Computed values

Calculations on CsCdF3 in Pm-3m (on the lattice of CsMgF3) with GW (G0W0 from PBE) yield a calculated electronic band gap of 6.55 eV.
With r2SCAN, we obtain for bismuth ruthenate pyrochlore (-1.5% biaxial strain parallel to (110), zero out-of-plane strain) a calculated electronic band gap of 0.00 eV.
Calculations on K2Pb2PSb in P3m1, #156 with GW (G0W0 from PBE) (remark: doubtful: the step to a band edge, which was taken from another method's bands, may not hold here) yield a calculated minimum direct band gap of 0.347 eV.
With SevenNet-0 (machine-learned potential), we obtain for ordered AlAs0.5Sb0.5 in R3m, #160 (+2.4% biaxial strain parallel to (10-10), zero out-of-plane strain) a total energy per atom referenced to zero strain of 11.40 meV per atom and an average in-plane stress (tensile positive) of 2.695 GPa.
Calculations on C14 ZrMn2 with PBEsol yield a heat of formation of -0.23 eV per atom. Experimentally, it has a formation enthalpy of -66.6 kJ/mol (high-temperature drop calorimetry).
Calculations on an ultrathin sheet of MoSTe (biaxial strain ε_∥ = +2%) with AM05 (remark: without LO-TO splitting) yield a top zone-centre optical mode of 403 cm^-1.
With PBE, we obtain for ZrMoC2 in R-3m, #166 a ρ of 7.592 g/cm^3, an avg. NN distance r_NN of 2.238 angstrom, a lattice parameter a of 3.193 angstrom, a unit-cell parameter c of 15.69 angstrom and an average distance from the Mo site to its 6 nearest neighbors of 2.214 angstrom.
With MEAM (force field), we obtain for α-titanium in P63/mmc, #194 (remark: without LO-TO splitting) a top zone-centre optical mode of 257 cm^-1.
Calculations on ordered RuGe0.25Si0.75 in R3, #146 with HSEsol (remark: doubtful: the step to a band edge, which was taken from another method's bands, may not hold here) yield a calculated electronic band gap of 0.61 eV.
With PBE0, we obtain for NiAs-type manganese selenide in P63/mmc, #194 a net magnetization of 0.00 μB per atom.
With PBE0, we obtain for K4TeO5 in P-1, #2 a calculated minimum direct band gap of 4.335 eV.
With PBEsol, we obtain for MgCdZn2O4 in Amm2, #38 a lattice parameter a of 3.319 angstrom, a b-axis lattice constant of 7.854 angstrom, a unit-cell parameter c of 8.264 angstrom, a ρ of 5.110 g/cm^3 and an avg. NN distance r_NN of 1.989 angstrom.
With PET-OMat-S (machine-learned potential), we obtain for Mn2PCl in R-3m (at 4.5 GPa) an average volume per atom of 14.7 A^3/atom.
With GFN1-xTB (tight binding), we obtain for ordered Ge0.1Si0.9 in Cm, #8 (pressurized to 3 GPa) a hole conductivity effective mass (directional harmonic mean) of 0.282 m_e.
With PBE, we obtain for CoNiSb6 in C2/m, #12 (-2% biaxial strain parallel to (001)) a density of states within about 0.4 eV of the Fermi energy of 0.397 states/eV per atom, a total energy per atom referenced to zero strain of 9.497 meV per atom and an average in-plane stress (tensile positive) of -3.227 GPa.
With HSE06@PBE, we obtain for ordered GeS0.5Se0.5 in Pmn21, #31 a calculated electronic band gap of 1.34 eV. When GeS0.5Se0.5 (alloy, Pnma) is measured, the band gap is 1.28 eV (optical absorption).
Calculations on rock-salt barium sulfide (+0.5% biaxial strain parallel to (001)) with HSE06@PBE yield a calculated electronic band gap of 3.05 eV. Experimentally, unstrained BaS (NaCl structure, Fm-3m) has a band gap of 3.81 eV (2 K, indirect, X-Gamma).
With PBE, we obtain for La2MnAlO6 in P4/mmm, #123 (pressurized to 5 GPa) (remark: doubtful) a density of states within about 0.2 eV of the Fermi energy of 0.180 states/eV per atom, an electron spin polarization in an energy window around E_F of -40.25 % and a largest on-site spin moment of 3.123 Bohr magnetons.
With rev-vdW-DF2, we obtain for V2WMoTe8 in P3m1 (-1% biaxial strain in the (0001) plane) an average volume per atom of 24.9 A^3/atom.
With r2SCAN, we obtain for VSnS4 in P3m1 (spins ferromagnetic) a largest on-site spin moment of 1.230 Bohr magnetons.
With PBE0@PBE, we obtain for Pb2SnSe2Te in I4mm, #107 (-1.5% [100] uniaxial strain) a calculated electronic band gap of 0.44 eV.
With HSEsol, we obtain for zinc telluride in P63mc, #186 (initial structure: P63mc, variant 2) a calculated electronic band gap of 2.15 eV. When ZnTe (F-43m) is measured, the band gap is 2.3 eV (bulk).
Calculations on BaSrMnWO6 in F-43m, #216 (pressurized to 16 GPa) with PBEsol yield a lattice parameter a of 7.641 angstrom, a ρ of 8.335 g/cm^3, an avg. NN distance r_NN of 2.061 angstrom, a maximum first-shell O–neighbour separation r_max of 1.923 angstrom and a ΔV/V_0 of -15.21 %.
Calculations on diamond cubic silicon with PET-OMat-S (machine-learned potential) yield an average volume per atom of 20.4 A^3/atom. Experimentally, it has a volume of 20.02 Å³/atom (diffraction).
Calculations on BaCaTiO4 in I4mm, #107 with PBEsol (remark: doubtful) yield an electron effective mass of 0.61 m_e.
Calculations on Ta2MoOs in Fm-3m, #225 (+1.5% biaxial strain parallel to (001)) with PBEsol yield a density of states within about 0.2 eV of the Fermi energy of 0.282 states/eV per atom, a Fermi velocity averaged over the Fermi surface of 5.077 10⁵ m/s, a total energy per atom referenced to zero strain of 12.60 meV per atom and an average in-plane stress (tensile positive) of 8.281 GPa.
With PET-OMat-S (machine-learned potential), we obtain for Ag2LiScCl6 in Fm-3m, #225 a heat of formation of -1.34 eV per atom.
With revPBE, we obtain for MoReS2Te2 in P-6m2, #187 a density of states within about 0.2 eV of the Fermi energy of 0.338 states/eV per atom.
With r2SCAN, we obtain for ordered SnSe0.75S0.25 in Pm-3m, #221 (+1.2% biaxial strain parallel to (111)) a calculated electronic band gap of 0.00 eV. Measurements on unstrained SnSe0.75S0.25 (alloy, Pnma) find a band gap of 0.99 eV (77 K).
With PET-MAD-S 1.6 (machine-learned potential), we obtain for Pb2CaTa3O9 in P4/mmm, #123 (+0.5% biaxial strain parallel to (001)) an average volume per atom of 13.3 A^3/atom.
With rev-vdW-DF2, we obtain for GaB3N3As in Cm, #8 (pressurized to 4 GPa) an average volume per atom of 11.2 A^3/atom.
With r2SCAN, we obtain for ordered W0.75Mo0.25O3 in Amm2, #38 (-1.2% [010] uniaxial strain) an electron effective mass of 0.27 m_e.